Calculations on ordered Cs0.5Li0.5Br0.5Cl0.5 [Cmcm, no. 63] with the RPA on the volume (on PBEsol's orbitals) yield a volume by the RPA of 31.01 Å³ per atom. With DFT (r2SCAN), we obtain for U2GeAsTe2 [P42/mmc, no. 131] (remark: the magnetic order is undecided) a largest atomic moment of 2.29 μB, a magnetisation of 0.36 T, a size of the spin polarisation at Fermi level of 78 % and a lead of parallel spins over the best other order of 4 meV per magnetic atom. Calculations on MoBe2B [R-3m] with DFT (PBE) yield a volume of 9.0 Å³/atom. With DFT (r2SCAN), we obtain for CeNi4Si [Cmmm, no. 65] a calculated band gap of 0.00 eV. Calculations on Ba2TaO3N [Immm] with DFT (r2SCAN) yield a volume of 16.2 Å³/atom. With DFT (r2SCAN), we obtain for BaC4 [Cmcm, no. 63] a density of 4.09 g/cm³, an energy above competing phases of 231 meV/atom, a cohesive energy of 6.40 eV/atom and a states at Fermi level of 0.18 per eV per atom. With HISS, we obtain for Ra3BiO3Br3 [Pnma, no. 62] a calculated band gap by HISS of 5.51 eV and a calculated excess of the least direct gap over the band gap by HISS of 0.00 eV. Calculations on NaHTe [P21/m, no. 11] with DFT (r2SCAN) yield a net moment of 0.00 μB/atom. With r²SCAN+rVV10, we obtain for Ba3In2O5Br [P4/mmm, no. 123] an energy of formation of -2.35 eV/atom. With DFT (r2SCAN), we obtain for barium digermanide [P-3m1, no. 164] a volume of 27.9 Å³/atom. As measured, BaGe2 (I41/amd) has a volume of 27.93 Å³/atom (diffraction). With r²SCANh, we obtain for Li2BeCl4 [P-42m] a volume of 21.0 Å³/atom. Calculations on Sr3EuN2Cl2 [Cm] with DFT (r2SCAN) yield a largest atomic moment of 6.66 μB, a magnetisation of 0.45 T and a lead of parallel spins over the best other order of 1 meV per magnetic atom.